Simulation summary

Compound & Symmetry & Case & lab value & Theory & Remark & Result \\
\hline
Hf2SnO6 & P-3m1 & - & - & GW (G0W0 from PBEsol) & - & calculated direct band gap 4.507 eV \\
TaNb$_{4}$CN$_{4}$ & No. 38 & - & - & PBE & - & density of states within about 0.2 eV of the Fermi energy 0.334 states/eV per atom \\
FeSb$_{3}$ skutterudite & - & in the RhSb$_{3}$ lattice & - & SevenNet-0 (machine-learned potential) & - & Hill-averaged shear modulus G$_{H}$ 20.86 GPa; Young's modulus E in the Hill approximation 55.88 GPa; C$_{11}$ 100.5 GPa; C$_{12}$ 36.83 GPa; C$_{44}$ 15.61 GPa; ν$_{VRH}$ 0.340 \\
MgZnO$_{2}$ & No. 31 & - & - & r2SCAN & doubtful & hole eff. mass (directional harmonic avg.) 0.950 m_e \\
GeSbCl & No. 156 & - & - & PBEsol & - & calculated density 4.944 g/cm³; average nearest-neighbour interatomic distance 2.777 Å; a-axis length 4.084 Å; cell parameter along the c axis 5.346 Å; avg. NN distance at the Ge site (6 neighbors) 2.846 Å \\
CdHgZnTe3 & P3m1 & -3.6% biaxial strain in the (0001) plane & - & PBEsol & - & relative change in the (0001) interplanar spacing 2.897 % \\
rock salt SnTe & No. 225 & - & volume = 31.55 Å³/atom (diffraction) & LDA & - & average volume per atom 30.2 A^3/atom \\
Mo$_{3}$S$_{5}$Te & - & nanosheet, in-plane ε$_{xx}$ = ε$_{yy}$ = +2% & - & PET-MAD-S 1.6 (machine-learned potential) & - & total energy per atom referenced to zero strain 10.44 meV atom⁻¹; mean in-plane 2D stress (positive = tensile) 2.613 N/m \\
Ge2Si & C2/m & +1% biaxial strain in the (001) plane, other dimensions held & - & PBE & without LO-TO splitting & highest phonon wavenumber at q = 0 (without LO–TO splitting) 441 cm^-1 \\
Ba$_{2}$TiTaO$_{6}$ & No. 123 & - & - & SevenNet-l3i5 (machine-learned potential) & - & C$_{44}$ 85.71 GPa; ν$_{VRH}$ 0.257; speed of sound (longitudinal, polycrystalline) 6.116 km/s; S-wave velocity of the polycrystalline material 3.497 km/s; Debye temperature (elastic) 482.9 K \\
Mg$_{4}$CuGaO$_{6}$ & No. 10 & pressure: 8 GPa & - & PBEsol & doubtful & hole eff. mass (directional harmonic avg.) 3.236 m_e \\
Pb$_{6}$ZnSe$_{7}$ & No. 166 & - & - & PBE & doubtful: the gap is so narrow that the bands may be crossed or inverted & calculated direct band gap 0.151 eV \\
MnGa$_{4}$ & No. 229 & +3% axial strain in the [111] direction & - & PBE & - & net magnetic moment μ 0.00 μB per atom \\
ZrTi$_{2}$N$_{3}$ & No. 164 & - & - & PBEsol & - & density of states within about 0.2 eV of the Fermi energy 0.370 states/eV per atom \\
Mg$_{2}$SSe & No. 156 & - & - & PBE+D3(BJ) & - & average volume per atom 24.0 A^3/atom \\
BaSrIrO4 & I4mm & +1.6% biaxial strain in the (001) plane & - & PBEsol & - & average volume per atom 14.7 A^3/atom \\